compound  symmetry  system  method  remark  result  lab value
Rb2AgHoF6  P4/mmm  -  PBEsol  -  mass per unit volume 4.910 g/cm³; mean NN distance 2.332 Å; lattice constant a 4.437 Å; c-axis lattice parameter 9.584 Å  -
HfTiBr6  P-31m  biaxial ε∥ = +4.5%, (11-20) plane  r²SCAN+D3(BJ)  -  half-trace of the in-plane stress tensor (compression negative) 0.282 GPa  -
CuIn5S4Se4  P-42m  -  r2SCAN  -  single-crystal elastic constant C33 49.23 GPa; single-crystal elastic constant C44 24.59 GPa; isotropic Poisson ratio (VRH) 0.281; polycrystalline longitudinal elastic wave velocity vl 3.536 km/s; polycrystalline transverse sound velocity 1.951 km/s; ΘD (elastic) 217.3 K  -
CaGaSn  P63/mmc  -  LDA  doubtful  density of electronic states g(E) within roughly 0.4 eV on either side of the Fermi level 0.182 states/eV per atom  -
beta-copper(I) gallium oxide  -  -  MACE-MPA-0 (machine-learned potential)  -  V/N 12 Å^3/atom  volume 11.90 Å³/atom (293 K, diffraction)
In4AlP3As2  Imm2  -  TASK  -  directional harmonic mean hole mass ⟨1/mh*⟩⁻¹ 0.348 m_0  -
Sn2NiF6  P-3  spins alternating (10-11) planes  B3LYP  doubtful: it includes the strain energy of another functional's geometry  ΔE relative to the ferromagnetic (FM) start 3.52 meV per Ni atom  -
C16H14IN3S2  P1  -  r²SCAN+D3(BJ)  -  effective mass of electrons 3.69 m_0  -
orthorhombic PVO4  Cmcm  ↑↑ spin arrangement  PBEsol+U  -  theoretical energy gap 1.5 eV  -
C12H12Cl4AuN2  P-1  external pressure of 0.5 GPa  HSE06+D3(BJ)  -  density of electronic states g(E) within roughly 0.4 eV on either side of the Fermi level 0.085 states/eV per atom  -
tetragonal AISe  -  +1% (110) biaxial strain, out-of-plane dimension fixed  OFR2  -  E(ε) − E(0) 1.761 meV atom⁻¹; half-trace of the in-plane stress tensor (compression negative) 1.139 GPa  -
InZr3C2 MAX phase  -  -  MS-PBEl  -  density of electronic states g(E) within roughly 0.4 eV on either side of the Fermi level 0.271 states/eV per atom  -
Zr2CrAu  P4/mmm  -  PBEsol  -  lowest zone-centre optic mode frequency (negative when imaginary) 101.7 cm⁻¹  -
MgZnPt6  Fm-3m  -  AM05  -  density of electronic states g(E) within roughly 0.2 eV on either side of the Fermi level 0.899 states/eV per atom  -
Y3TiO  Pm-3m  -  MS-PBEl  -  E_form -1.0 eV per atom  -
zinc metasilicate (ZnSiO3)  Pnma  -  SevenNet-l3i5+D3(BJ) (machine-learned potential)  -  V/N 8 Å^3/atom  ZnSiO3 (C2/c): volume 11.05 Å³/atom (diffraction)
Ti3Ru2Fe  P4/mmm  at 6 GPa  OFR2  -  density of electronic states g(E) within roughly 0.2 eV on either side of the Fermi level 0.267 states/eV per atom  -
Mo3VS8  P-6m2  external pressure of 4.5 GPa  LDA  -  density of electronic states g(E) within roughly 0.4 eV on either side of the Fermi level 0.225 states/eV per atom; largest atomic spin magnetic moment 0.000 μ_B  -
In2TeSe  P-6m2  -  RPA@r²SCAN  -  E_form -0.5 eV per atom  -
Cr4C3O  Cmmm  -  SevenNet-0 (machine-learned potential)  doubtful: it relaxed to a cell whose proportions differ from the given one's by over 8%  modulus of rigidity (Hill average) 156.7 GPa; E_Hill 401.2 GPa; isotropic Poisson ratio (VRH) 0.280; polycrystalline longitudinal elastic wave velocity vl 9.291 km/s; polycrystalline transverse sound velocity 5.137 km/s; ΘD (elastic) 816.6 K  -
YUO4  I41/amd  -  LDA+U  -  magnetic moment per atom 0.2 μB/atom  -
YAl2N3  Amm2  -  PBEsol  -  V/N 12 Å^3/atom  -
Fe6Cu3PdNi2  P4/mmm  -2.25% biaxial strain in the (001) plane  PBEsol  -  strain perpendicular to the (001) plane 2.608 %  -
Cu2GaAlO4  P-3m1  biaxial ε∥ = +0.8%, (0001) plane  r2SCAN  doubtful: two programs disagree under PBEsol  directional harmonic mean hole mass ⟨1/mh*⟩⁻¹ 3.991 m_0  -
orthorhombic SiS2  Ibam  -1.5% biaxial strain in the (010) plane  RS-DDH  -  extinction coefficient κ (λ = 589 nm) 0.000  -
Na2Li4Ac2BiSb3  Cm  -  SOGGA  -  V/N 25 Å^3/atom  -
SmAlH6  R-3m  -  PBEsol  -  mass per unit volume 4.485 g/cm³; mean NN distance 1.800 Å; lattice constant a 6.238 Å; c-axis lattice parameter 6.046 Å; mean distance between the samarium site and the 12 closest atoms 2.300 Å  -
Cs4Rb4ZnHgBi4  C2/m  external pressure of 1.5 GPa  HSE06  doubtful  directional harmonic mean hole mass ⟨1/mh*⟩⁻¹ 1.017 m_0  -
SrNiYTaO6  F-43m  -  SevenNet-0 (machine-learned potential)  -  lowest zone-centre optic mode frequency (negative when imaginary) -279.4 cm⁻¹  -
Mo2N  I41/amd  -  PBEsol  -  V/N 12 Å^3/atom  volume 11.76 Å³/atom (diffraction)
SrCuSb  P4/nmm  -  PBEsol  doubtful: differences from other cells or methods may come from unequal k-meshes, smearings or other settings  bulk modulus B 51 GPa  -
CdGeMg2O4  Pmm2  in the CdSnMg2O4 lattice  r²SCAN+rVV10  -  theoretical energy gap 0.5 eV  -